DFT results

- Cu2MnSnS4 (Aem2): SevenNet-l3i5 (machine-learned potential) lowest optical phonon at the zone centre (negative if imaginary) 38.57 cm⁻¹
- HfTaSnS6 (Cm): LDA density of states within about 0.2 eV of the Fermi level 0.240 states/eV per atom
- LuVNO (P4/mmm), +4.5% biaxial strain in the (001) plane: PBE0 computed band gap 2.60 eV
- Fe2AlB2 MAB phase, biaxial ε_∥ = +0.8%, (001) plane: PBEsol lattice constant a 2.918 Å, lattice constant b 11.09 Å, lattice constant c 2.776 Å, density 5.929 g/cm³, mean distance to the nearest neighbour 2.006 Å, shortest distance from Al to its first shell of neighbours 2.285 Å; vs experimental value: Fe2AlB2 (Cmmm): a = 2.926, b = 11.028, c = 2.866 Å (powder X-ray diffraction, on the paper's own axes)
- ZnWO4 (Pnc2): PBEsol volume 11.0 Å³/atom; vs experimental value: ZnWO4 (P2/c): volume 11.03 Å³/atom (diffraction)
- Fe2PbSi (P4/mmm): r²SCAN (remark: doubtful: the cell is unstable against strain in DFT) elastic constant C11 144.6 GPa, elastic constant C12 71.70 GPa, elastic constant C13 42.40 GPa, elastic constant C33 117.0 GPa, elastic constant C44 -95.03 GPa
- Sn2CoN2 (I4/mmm): r²SCAN (remark: doubtful) net moment 0.49 μB/atom
- Ta2WGe2 (P4/mbm): r²SCAN+SOC density of states within about 0.2 eV of the Fermi level 0.501 states/eV per atom
- In4CuO7 (C2/m): LDA+U density of states within about 0.4 eV of the Fermi level 0.081 states/eV per atom
- MgHg2S3 (Cm), Imm2 order: r²SCAN onset of strong absorption (10 per μm) 2.421 eV, reflectance at 589 nm 22.52 %, refractive index at 589 nm 2.766, extinction coefficient at 589 nm 0.312, refractive index at 193 nm 2.488, extinction coefficient at 193 nm 1.183
- BaLuP2O8 (P-3m1): vdW-DF-cx energy of formation -2.72 eV/atom
- beta-tridymite SiO2 (P63/mmc), +0.75% shear, axes [11-20] and [0001]: HSE06+BSE binding energy of the lowest direct exciton 1.378 eV, refractive index at 589 nm with excitons 1.496; vs experimental value: unstrained SiO2 (tridymite, P63/mmc): refractive index 1.47 (mean index, high-temperature form); unstrained SiO2 (α-quartz, P3121): exciton binding energy 0.6 eV (single crystal, approximate, absorption edge minus first exciton peak)
- Sr2SnO4 (P42/ncm), -0.5% uniaxial strain parallel to [001]: PBEsol0 computed smallest direct gap 5.270 eV, median energy of the optical transitions 11.37 eV; vs experimental value: unstrained Sr2SnO4 (Cmce): optical gap 4.6 eV (roughly, at an unstated temperature, by optical absorption)
- Ba2Fe2OSe2H2 (I4/mmm): CHGNet 0.3.0 (machine-learned potential) lowest optical phonon at the zone centre (negative if imaginary) -38.22 cm⁻¹
- BaCa3O4 (Cmmm), at 3 gigapascals: SevenNet-0 (machine-learned potential) volume 15.6 Å³/atom
- Sn2GeSi5 (Amm2): r²SCAN computed smallest direct gap 0.459 eV
- Al3GaO4 (C2): PBEsol volume 12.8 Å³/atom
- CdBr2, sheet: r²SCAN mean distance to the nearest neighbour 2.797 Å, height between the outermost atoms 3.135 Å, lattice constant a 4.012 Å, mean distance from the Br site to its 3 nearest neighbours 2.797 Å
- ZnAl2SnN4 (P1): GW (G0W0@HSE06) computed band gap 2.40 eV
- GdSn (Pm-3m): MACE-MPA-0 (machine-learned potential) energy of formation -0.61 eV/atom
- LiFeSn2O6 (R3), parallel spins: r²SCAN net moment 0.50 μB/atom
- GaAlAs2 (P-4m2), +3.6% shear, axes [100] and [001]: PET-OMat-S+D3(BJ) (machine-learned potential) energy relative to the unstrained cell 4.877 meV/atom, shear stress 1.895 GPa
- Pt3Co3Al2 (Pmmm): PET-OMat-S (machine-learned potential) energy of formation -0.47 eV/atom
- Na2UO4 (I4/mmm): LDA+U+SOC volume 15.1 Å³/atom; vs experimental value: Na2UO4 (Pccn): volume 14.49 Å³/atom (diffraction)